{"formula": "rhombohedral potassium metaniobate", "case": "ε_[1-100] = +1.5%, uniaxial", "xc": "AM05", "calculated bandgap energy [eV]": 2.00}
{"formula": "tetragonal AgCuHgSnTe4", "sg": "I-4, no. 82", "case": "under an applied pressure of 2 GPa", "xc": "optPBE-vdW", "calculated bandgap energy [eV]": 0.00}
{"formula": "orthorhombic PdAgO2", "sg": "Pmmm, no. 47", "case": "+2% isotropic strain within the (001) plane", "xc": "DFT-HSE06", "calculated bandgap energy [eV]": 0.00}
{"formula": "Cu2CdSiSe4", "sg": "Pmn21", "case": "+2% uniaxial strain along [010]", "xc": "DFT-PBEsol", "calculated bandgap energy [eV]": 0.36}
{"formula": "triclinic BeZnSn2Sb3P", "sg": "P1, no. 1", "xc": "GW (G0W0 from r2SCAN)", "calculated bandgap energy [eV]": 0.60}
{"formula": "orthorhombic Lu3NbN4", "sg": "Cmmm, no. 65", "xc": "DFT-HSE06", "calculated bandgap energy [eV]": 0.00}
{"formula": "orthorhombic W3V", "sg": "Cmcm, no. 63", "xc": "MVS", "calculated bandgap energy [eV]": 0.00}
{"formula": "tetragonal ordered CuGa0.5Al0.5Te2", "sg": "I-4, no. 82", "xc": "DD-RSH-CAM+SOC", "calculated bandgap energy [eV]": 1.50, "measured": "CuGa0.5Al0.5Te2 (alloy, I-42d): band gap 1.65 eV (film, optical absorption)"}
{"formula": "rhombohedral InGaZnO4 (indium gallium zinc oxide)", "sg": "R3m, no. 160", "case": "-1% isotropic strain within the (0001) plane", "xc": "r2SCAN0", "calculated bandgap energy [eV]": 4.03, "measured": "unstrained InGaZnO4 (phase not stated): band gap 3.4 eV"}
{"formula": "orthorhombic YAlO3 (yttrium monoaluminate)", "sg": "Pmc2_1, no. 26", "xc": "evGW@r2SCAN", "calculated bandgap energy [eV]": 7.13}
{"formula": "tetragonal Ti2Au", "sg": "I4/mmm, no. 139", "xc": "AM05", "calculated bandgap energy [eV]": 0.00}
{"formula": "monoclinic LaY2Fe3Si6", "sg": "C2/m, no. 12", "xc": "DFT-HSE06", "calculated bandgap energy [eV]": 0.00}
{"formula": "A15 V3Pt", "sg": "Pm-3n", "case": "+2.4% biaxial strain in the (001) plane, other dimensions held", "xc": "DFT-PBEsol", "calculated bandgap energy [eV]": 0.00, "measured": "unstrained V3Pt (Pm-3n): band gap 0 eV (a metal, no gap)"}
{"formula": "Ga3Al2P3Sb2", "sg": "R3m", "xc": "DFT-r2SCAN", "remark": "doubtful: the gap is so narrow that the bands may be crossed or inverted", "calculated bandgap energy [eV]": 0.06}
{"formula": "tetragonal ordered Mo2.5W0.5Co", "sg": "P-4m2, no. 115", "xc": "HSE12s", "calculated bandgap energy [eV]": 0.00}
{"formula": "monoclinic GaAl2B2N5", "sg": "Cm, no. 8", "case": "shear strain of +3.6% between the [001] and [010] directions", "xc": "MS1", "calculated bandgap energy [eV]": 3.51}